DFT results

Experiment gives Pd3Y (Pm-3m) a = 4.074 Å (AuCu3 I type (L1_2)). With rev-vdW-DF2, we obtain for AuCu3-type Pd3Y a lattice constant a of 4.095 Å.
In the lab, NdTe2 (P4/nmm) shows a = 4.377, c = 9.06 Å (Cu2Sb type). With BLYP, we obtain for NdTe2 in No. 129 a lattice constant a of 4.629 Å and a lattice constant c of 9.360 Å.
In the lab, V5O9 (P-1) shows a = 5.467, b = 7.007 Å (X-ray diffraction, on the paper's own axes). With HSE06+D3, we obtain for Magnéli phase V5O9 a lattice constant a of 5.456 Å, a lattice constant b of 6.877 Å, a lattice constant c of 8.345 Å, a cell angle α of 70.76 degrees, a cell angle β of 74.68 degrees and a cell angle γ of 72.18 degrees.
Experiment gives Mn4Be3Si3O12S (P-43n) a = 8.29 Å (helvite). With vdW-DF2, we obtain for helvite (Mn4Be3Si3O12S) a lattice constant a of 8.395 Å.
Measurements on Ru4CeP12 (Im-3) find a = 8.038 Å (filled skutterudite). With vdW-DF3-opt2, we obtain for filled skutterudite Ru4CeP12 a lattice constant a of 8.065 Å.
In the lab, ReK2H9 (P-62m) shows a = 9.61, c = 5.51 Å (single crystal, X-ray diffraction). Calculations on ReK2H9 in No. 189 with r²SCAN yield a lattice constant a of 9.528 Å and a lattice constant c of 5.521 Å.
As measured, CuAg3S2 (I41/amd) has a = 8.648 Å (jalpaite, tetragonal I4_1/amd). With PBE0, we obtain for jalpaite (CuAg3S2) a lattice constant a of 8.908 Å and a lattice constant c of 11.605 Å.
As measured, HgTe (F-43m) has a = 6.453 Å (zincblende, 300 K). Calculations on zinc-blende HgTe with SCAN yield a lattice constant a of 6.489 Å.
When SnVRh2 (I4/mmm) is measured, a = 4.062, c = 7.291 Å (diffraction). Calculations on SnVRh2 in No. 139 with BEEF-vdW yield a lattice constant a of 4.113 Å and a lattice constant c of 7.387 Å.
Measurements on YGa (Cmcm) find a = 4.302, b = 10.86, c = 4.073 Å (on the paper's own axes). With RPBE, we obtain for YGa in Cmcm a lattice constant a of 4.385 Å, a lattice constant b of 11.016 Å and a lattice constant c of 4.112 Å.
Calculations on CsSbSe2 in No. 14 with GGA-PBEsol yield a lattice constant a of 7.586 Å, a lattice constant b of 10.084 Å, a lattice constant c of 7.422 Å and a cell angle β of 102.24 degrees.
In experiments on MnTbO3 (Pnma), a = 5.293, b = 5.838, c = 7.403 Å (orthorhombic distorted perovskite, 300 K, Pbnm setting, diffraction, on the paper's own axes). Calculations on perovskite MnTbO3 with vdW-DF2 yield a lattice constant a of 6.067 Å, a lattice constant b of 7.487 Å and a lattice constant c of 5.403 Å.
In experiments on Rh3Th (Pm-3m), a = 4.173 Å (diffraction). With vdW-DF3-opt2, we obtain for L12 Rh3Th a lattice constant a of 4.102 Å.
In experiments on Ta2MgBa3O9 (P-3m1), a = 5.774, c = 7.094 Å (1:2 ordered hexagonal perovskite). Calculations on 1:2 ordered perovskite Ta2MgBa3O9 with BLYP yield a lattice constant a of 5.887 Å and a lattice constant c of 7.231 Å.
In the lab, HfAu2 (I4/mmm) shows a = 3.527, c = 8.663 Å (MoSi2 type). With vdW-DF2, we obtain for HfAu2 in I4/mmm a lattice constant a of 3.690 Å and a lattice constant c of 9.021 Å.
Experiment gives Bi4Si3O12 (I-43d) a = 10.3 Å (diffraction). Calculations on eulytite (Bi4Si3O12) with optB88-vdW yield a lattice constant a of 10.344 Å.
Measurements on Cu2ZnGeS4 (I-4) find a = 5.342, c = 10.51 Å (X-ray diffraction). Calculations on kesterite Cu2ZnGeS4 in I-4 with SCAN yield a lattice constant a of 5.295 Å and a lattice constant c of 10.514 Å.
Experimentally, InBiBa2Se5 (Cmc21) has a = 4.328, b = 19.117, c = 13.181 Å (293 K, diffraction, on the paper's own axes). With RPBE, we obtain for InBiBa2Se5 in No. 36 a lattice constant a of 4.412 Å, a lattice constant b of 19.764 Å and a lattice constant c of 13.668 Å.
When Mo5Si3 (I4/mcm) is measured, a = 9.642, c = 4.905 Å (W5Si3 type). With r2SCANh, we obtain for tetragonal Mo5Si3 a lattice constant a of 9.623 Å and a lattice constant c of 4.868 Å.
Measurements on PdSe2 (Pbca) find a = 5.77, b = 5.91, c = 7.73 Å (orthorhombic puckered pentagonal layered, single crystal, 300 K, Pbca setting, single-crystal X-ray diffraction, on the paper's own axes). Calculations on orthorhombic PdSe2 in Pbca with r2SCAN+rVV10 yield a lattice constant a of 5.772 Å, a lattice constant b of 5.898 Å and a lattice constant c of 7.707 Å.
Measurements on Fe3Y (R-3m) find a = 5.133, c = 24.6 Å (PuNi3 type). With PBE+D3, we obtain for Fe3Y in No. 166 a lattice constant a of 5.024 Å and a lattice constant c of 23.983 Å.
Experimentally, SnP2S6 (R3) has a = 5.999, c = 19.424 Å (layered rhombohedral R3, hexagonal setting). Calculations on SnP2S6 in No. 146 with HSEsol yield a lattice constant a of 5.986 Å and a lattice constant c of 20.150 Å.
Calculations on ZnBa2Si2O7 in No. 15 with PBE0 yield a lattice constant a of 8.446 Å, a lattice constant b of 10.750 Å, a lattice constant c of 8.462 Å and a cell angle β of 110.88 degrees.
As measured, PdLu (Pm-3m) has a = 3.415 Å (CsCl type). With HSE06+D3, we obtain for CsCl-type PdLu a lattice constant a of 3.378 Å.
Measurements on WNiO4 (P2/c) find a = 4.599, b = 5.664, c = 4.91 Å (powder X-ray diffraction, on the paper's own axes). Calculations on wolframite WNiO4 with HSE06+D3 (remark: D3 may have made this false) yield a lattice constant a of 4.575 Å, a lattice constant b of 5.635 Å, a lattice constant c of 4.875 Å and a cell angle β of 89.86 degrees.
Measurements on Co (P63/mmc) find a = 2.5, c = 4.1 Å (hcp, 298 K). Calculations on hcp Co in No. 194 with PBE0 yield a lattice constant a of 2.670 Å and a lattice constant c of 4.110 Å.
Measurements on SiI4 (Pa-3) find a = 11.9 Å (cubic, DI_1 type, single crystal). With DFT-LDA, we obtain for SiI4 in No. 205 a lattice constant a of 11.453 Å.
In the lab, GaPd2 (Pnma) shows a = 5.483, b = 4.056, c = 7.786 Å (295 K, diffraction, on the paper's own axes). Calculations on GaPd2 in No. 62 with revPBE+D3 yield a lattice constant a of 5.422 Å, a lattice constant b of 4.051 Å and a lattice constant c of 7.744 Å.
Experiment gives B6P (R-3m) a = 5.984, c = 11.85 Å (rhombohedral). With r²SCAN, we obtain for B6P in R-3m a lattice constant a of 5.979 Å and a lattice constant c of 11.834 Å.
Experimentally, InNd4SbS9 (P43212) has a = 10.072, c = 27.829 Å (293 K, diffraction). Calculations on InNd4SbS9 in No. 96 with GGA-PBE yield a lattice constant a of 10.244 Å and a lattice constant c of 28.108 Å.
In the lab, SbO2 (Pna21) shows a = 5.434, b = 4.809, c = 11.779 Å (single crystal, single-crystal X-ray diffraction, on the paper's own axes). Calculations on SbO2 in Pna21 with GGA-PBE yield a lattice constant a of 5.571 Å, a lattice constant b of 4.912 Å and a lattice constant c of 11.979 Å.
Measurements on In2Li2GeSe6 (Cc) find a = 12.723, b = 7.453, c = 12.67 Å (single crystal, 296 K, single-crystal diffraction, on the paper's own axes). With LAK, we obtain for In2Li2GeSe6 in No. 9 a lattice constant a of 13.071 Å, a lattice constant b of 7.620 Å, a lattice constant c of 13.010 Å and a cell angle β of 109.88 degrees.